Calculated properties

Calculations on a (110)-cut slab of SnO2 (thickness ~7 Å, Hf replacing the outermost Sn atoms) with TPSS yield a theoretical band gap of 1.88 eV.

Calculations on the TiO2 (11-20) surface (P6222, No. 180) (12.4 Å thick film) with PBEsol yield a theoretical band gap of 3.23 eV. As measured, bulk TiO2 (anatase, I41/amd) has a band gap of 3.23 eV.

With PBE, we obtain for the (001) surface of MnP-type PdGe (Pnma) (12.7 Å film) a mean distance to the nearest neighbour of 2.521 Å, a distance between the film's outermost nuclei of 11.57 Å and a shortest distance between two atoms of 2.497 Å.

With BLYP, we obtain for the (110) surface of Cs3K2Cl5 (P4/mmm) (8.6 Å film) (remark: doubtful: it includes the strain energy of another functional's geometry) a surface energy of 0.12 J/m2.

With PBE0@PBE, we obtain for the K3Cl2Br (001) surface (Immm, No. 71) (20.7 Å thick film) an ionization energy of 7.06 eV.

Calculations on Ca4Mg3PbGe4 (P-43m, No. 215) with PBE yield a density of states within about 0.4 eV of the Fermi level of 0.286 states/eV per atom, a shear modulus (Hill average) of 11.22 GPa, a Young's modulus (Hill average) of 30.52 GPa, a highest zone-centre vibration of the computed cell of 230.2 cm⁻¹ and an energy of mixing from CaMgGe and CaPbGe in the F-43m structure of 18.49 meV/atom.

With PET-OMAD-S+D3(BJ) (machine-learned potential), we obtain for the K2CuAs (010) surface (Cmcm, No. 63) (15.2 Å thick film) a surface energy of 0.91 J/m2.

With LDA+SOC, we obtain for a freestanding sheet of 3R-MoSSe (R3m, No. 160) (N = 4 layers) (remark: doubtful: the gap is so narrow that the bands may be crossed or inverted) a theoretical smallest direct gap of 0.287 eV.

With rev-vdW-DF2, we obtain for a neutral selenium vacancy (V_Se) (site 4 of 4) in WSeTe (P3m1, No. 156) (36 atoms/cell) a mean outward shift of the defect site's first shell of neighbours of -0.133 Å and a largest shift of a host atom of 0.151 Å.

With PBEsol, we obtain for LiAg2Ga (Fm-3m) a density of states within about 0.4 eV of the Fermi level of 0.268 states/eV per atom.

With r2SCAN, we obtain for a freestanding sheet of ordered WSe1.5S0.5 (Cm, No. 8) (1 layer thick) (remark: doubtful) an ionization energy of 5.55 eV.

Calculations on cadmium incorporated on the indium sublattice (Cd_In) (site 1 of 4) in ordered InP0.75As0.25 (P1, No. 1) (sublattice concentration 1/16) with PBEsol (remark: doubtful) yield a substitution energy of 0.83 eV.

With PBE, we obtain for the (10-10) surface of TiMoN2 (P-3m1) (9.8 Å film) a work function of 4.16 eV.

With PET-OMat-S (machine-learned potential), we obtain for NaCl-type CsI a volume of 60.7 Å³/atom. Experimentally, CsI (Pm-3m) has a volume of 47.62 Å³/atom (diffraction).

With PBE0, we obtain for CuPt-ordered Al0.5Ga0.5As a theoretical band gap of 2.48 eV.

With HSE06, we obtain for a freestanding sheet of ordered WTe0.25S1.75 (remark: doubtful: the step to a band edge, which was taken from another method's bands, may not hold here) a theoretical band gap of 0.45 eV.

Calculations on a neutral Zn-on-W antisite in Ba2ZnWO6 (Fm-3m) (40-atom cell, from the pure elements) with LDA (remark: doubtful: it includes the strain energy of another functional's geometry) yield a formation energy of 10.76 eV.

Calculations on a (0001) film of NbSi2 (about 9 Å thick, with Ti for the outermost Nb) with LDA yield a work function of 4.12 eV.

Calculations on the phenacite-type Ge3N4 (0001) surface (4.6 Å thick film) with PW91 yield an ionization energy of 5.98 eV.

With PBE, we obtain for the Sc2TiSiO7 (010) surface (Cm, No. 8) (8.8 Å thick film) a mean distance to the nearest neighbour of 1.782 Å, a distance between the film's outermost nuclei of 7.723 Å and a shortest distance between two atoms of 1.630 Å.

Calculations on NbPt2Al3 (Pmc21, No. 26) with MACE-MPA-0 (machine-learned potential) (remark: doubtful: it relaxed to a cell whose proportions differ from the given one's by over 8%) yield a formation energy of -0.70 eV/atom.

Calculations on the zinc blende CdTe (110) surface (9.3 Å thick film) with SevenNet-l3i5+D3(BJ) (machine-learned potential) yield a surface energy of 0.34 J/m2.

Calculations on the Nb2AlC MAX phase (10-10) surface (8.0 Å thick film) with r2SCAN yield a work function of 4.20 eV.

With SevenNet-l3i5 (machine-learned potential), we obtain for Sn3ZnO4 (Cmmm, No. 65) (remark: doubtful: it relaxed to a cell whose proportions differ from the given one's by over 8%) a highest zone-centre vibration of the computed cell of 383.9 cm⁻¹.